| crystal | symmetry | system | method | remark | result | lab value |
|---|---|---|---|---|---|---|
| CsRbMnCl4Br2 | I-4m2 | - | hybrid DFT (HSE06) | - | volume per atom 31.7 Å³/atom | - |
| AlGa₃P₂SbAs | P1 | at 4 GPa | DFT (r2SCAN) | - | calculated minimum direct band gap 0.717 eV | - |
| BiSn₂Cu₆Ni₃ | P3m1 | - | SevenNet-l3i5 (machine-learned potential) | without LO-TO splitting | highest Γ-point phonon frequency 216 cm-1 | - |
| Al₂PtHf₆ | P-62m | - | rSCAN | - | R at 589 nm 49.44 %; RI at 589 nm 3.814; imaginary refractive index (589 nm) 2.645; RI at 193 nm 1.617; imaginary refractive index (193 nm) 1.958 | - |
| GaAl₃BP₅ | Cm | +2% uniaxial strain along [001], other dimensions held | DFT (PBEsol) | - | hole eff. mass (directional harmonic avg.) 0.290 m0; strain energy per atom 3.415 meV atom⁻¹; uniaxial stress σ (positive in tension) 3.006 GPa | - |
| gamma-Ta₂Ba₄O₉ | P6₃/m | -2.4% uniaxial strain along [1-100] | DFT (r2SCAN) | - | unit-cell parameter a 6.000 angstrom; c-axis length 16.67 angstrom; density ρ 6.640 g cm⁻³; average nearest-neighbor distance 2.146 angstrom; shortest bond length from Ta to its first coordination sphere 1.885 angstrom; maximum first-shell bond length around tantalum 1.891 angstrom | unstrained Ta2Ba4O9 (P63/m): a = 6.189, c = 16.128 Å (diffraction) |
| MgFe₂MnN | P4/mmm | -1% biaxial strain in the (001) plane | DFT (LDA) | doubtful | spin-orbit-induced magnetic anisotropy energy (positive for an easy axis) -0.073 meV atom⁻¹; MAE density (easy axis if positive) -1.170 MJ/m³; atomic orbital magnetic moment (most magnetic element) 0.039 μ_B; strain energy per atom 3.208 meV atom⁻¹; average in-plane stress (tensile positive) -5.469 GPa | - |
| CoPtSi | P63/mmc | - | SevenNet-l3i5 (machine-learned potential) | - | volume per atom 12.6 Å³/atom | - |
| NiBaS₂O₈ | R-3 | - | LAK | - | formation energy from the elements -2.07 eV atom⁻¹ | - |
| Ni₉YLa₂ | R-3m | +2.25% shear strain between [0001] and [1-100] | DFT (PBEsol) | - | DOS within ~0.4 eV of E_F 0.963 states/eV per atom; strain energy per atom 1.103 meV atom⁻¹; shear stress component 1.086 GPa | - |
| Sn₂Si₅C | I-4 | +2.4% biaxial strain in the (001) plane | GFN1-xTB (tight binding) | - | strain energy per atom 8.678 meV atom⁻¹; average in-plane stress (tensile positive) 2.803 GPa | - |
| W₂HfN₃ | P2₁/m | - | DFT (r2SCAN) | - | θ_D from elastic constants 477.2 K | - |